PET-OMat-S (machine-learned potential) gives monoclinic Nb5VMo2 (C2, no. 5) (ε_[100] = -1.5%, uniaxial) (remark: without LO-TO splitting) a maximum zone-center phonon frequency (no LO-TO splitting) of 242 cm^-1. AM05 predicts that rhombohedral nickel(III) fluoride (R-3c, no. 167) has an average volume per atom of 10.9 A^3/atom. PBEsol gives tetragonal PbGaAlS4 (P4/nbm, no. 125) a calculated E_g^dir of 2.009 eV. HSE06 gives cubic RhPdCuAl (F-43m, no. 216) (at 3 GPa) (remark: without LO-TO splitting) a maximum zone-center phonon frequency (no LO-TO splitting) of 288 cm^-1. PET-OMAD-S (machine-learned potential) predicts that hexagonal BaZn2Al3 (P6/mmm, no. 191) (remark: without LO-TO splitting) has a maximum zone-center phonon frequency (no LO-TO splitting) of 292 cm^-1. PBEsol gives tetragonal LaCa4Mg (P4/mmm, no. 123) a formation enthalpy of 0.03 eV atom⁻¹. HISS predicts that monoclinic bismuth(III) bromide (C2/m, no. 12) (biaxial ε_∥ = +1%, (001) plane) has a calculated E_g^dir of 3.734 eV. HSE06 gives trigonal V3Mo3Al2C4 (P-3m1, no. 164) (lattice fixed to that of Ta3Mo3Al2C4) an average DOS within approximately ±0.4 eV of the Fermi level of 0.555 states/eV per atom. HSE06 gives chalcopyrite magnesium germanium diphosphide a calculated band gap of 2.12 eV. Experimentally, MgGeP2 (sphalerite, F-43m) has a band gap of 2.0 eV. r2SCAN gives tetragonal Sr3Sc2Cu2O5Te2 (I4/mmm, no. 139) a formation enthalpy of -2.55 eV atom⁻¹. r2SCAN gives monoclinic Al3InSi2S2 (C2, no. 5) an effective mass of electrons of 0.42 m₀. r2SCAN gives rhombohedral CaIn2PbBr6 (R3, no. 146) (ε = +3% along [0001], all other strain components zero) a minimum optical phonon frequency ω_min at the Γ point (imaginary modes negative) of 31.34 cm^-1, a ⟨ε_∞⟩ of 3.883, an isotropically averaged refractive index n(λ → ∞) of 1.970 and a birefringence (n_e − n_o) of -0.020. HSE06 predicts that rhombohedral Ti5Si (R32, no. 155) has a minimum optical phonon frequency ω_min at the Γ point (imaginary modes negative) of 131.6 cm^-1. rVV10 gives monoclinic SnTiSe2Te2 (P2/m, no. 10) an average volume per atom of 28.6 A^3/atom. SevenNet-0 (machine-learned potential) gives Fe3Al (Fm-3m) (remark: without LO-TO splitting) a maximum zone-center phonon frequency (no LO-TO splitting) of 335 cm^-1. SOGGA gives orthorhombic Fr3CsBr4Cl4 (Amm2, no. 38) a formation enthalpy of -1.40 eV atom⁻¹. LDA gives MgIn2S2Te2 (C2) an effective mass of electrons of 0.16 m₀. PBEsol gives tetragonal NaAgGa2S4 (I-42m, no. 121) a Voigt–Reuss–Hill shear modulus of 17.31 GPa, a Young's modulus (Voigt–Reuss–Hill average) of 47.18 GPa, a C11 of 67.15 GPa, a C12 of 53.64 GPa and a C13 of 45.51 GPa. HSE06 gives rhombohedral KIrS2 (R3m, no. 160) (ε_[0001] = +3%, uniaxial) a minimum optical phonon frequency ω_min at the Γ point (imaginary modes negative) of 93.14 cm^-1. PET-MAD-S 1.6+D3(BJ) (machine-learned potential) gives monoclinic In4Se3S3 (Cm, no. 8) a highest Γ-point phonon frequency of the simulation cell of 300.0 cm^-1 and a ΔH_mix relative to In2S3 (Cm) and In2Se3 (Cm) of 5.521 meV atom⁻¹. r2SCAN+SOC gives rhombohedral Nb3C2 (R-3c, no. 167) (lattice fixed to that of Zr3C2) an average DOS within approximately ±0.2 eV of the Fermi level of 0.622 states/eV per atom. PBEsol predicts that trigonal WV3N4 (P3m1, no. 156) has a bulk modulus B of 268 GPa. HSE06 predicts that Na2LiTaS4 (P-42m) (+2% uniaxial strain along [100]) has an average volume per atom of 37.1 A^3/atom. PBEsol gives orthorhombic disilicon dinitride oxide (Cmc2_1, no. 36) (biaxial ε_∥ = -4.5%, (010) plane) an average volume per atom of 11.1 A^3/atom. As measured, unstrained Si2N2O (Cmc21) has a volume of 11.70 Å³/atom (diffraction). PBEsol gives cubic K6OTe2 (Fm-3m, no. 225) an average volume per atom of 32.9 A^3/atom. HSE06 predicts that hexagonal LaPtCu4 (P-6m2, no. 187) (lattice fixed to that of SrPtCu4) has an average DOS within approximately ±0.2 eV of the Fermi level of 0.410 states/eV per atom. LDA predicts that rhombohedral Ga2B2As3Sb (R3m, no. 160) has a C44 of 54.68 GPa, a Poisson's ratio (Hill) of 0.219, a calculated Vickers hardness (empirical relation) of 9.558 GPa, a speed of sound (longitudinal, polycrystalline) of 5.586 km s⁻¹, an aggregate shear-wave velocity V_S of 3.352 km s⁻¹ and a Debye temperature from elastic wave velocities of 415.9 K. HSE06 predicts that In2Ga3SbAs4 (R3m) has a formation enthalpy of -0.32 eV atom⁻¹. r2SCAN+D3(BJ) predicts that monoclinic Li2LuYSe4 (P2/m, no. 10) has a directionally averaged hole effective mass (harmonic mean) of 0.708 m₀. HSE06 predicts that rutile-type iridium(IV) oxide (ε_[100] = +1%, uniaxial) has an average volume per atom of 10.5 A^3/atom. In experiments on unstrained IrO2 (P42/mnm), the volume is 10.68 Å³/atom (diffraction). HSE12s+SOC predicts that orthorhombic Cr2MoSi (Ama2, no. 40) has an average volume per atom of 12.1 A^3/atom. GW (G₀W₀@r2SCAN) gives Pb4CdSTe4 (R-3m) a calculated E_g^dir of 1.060 eV.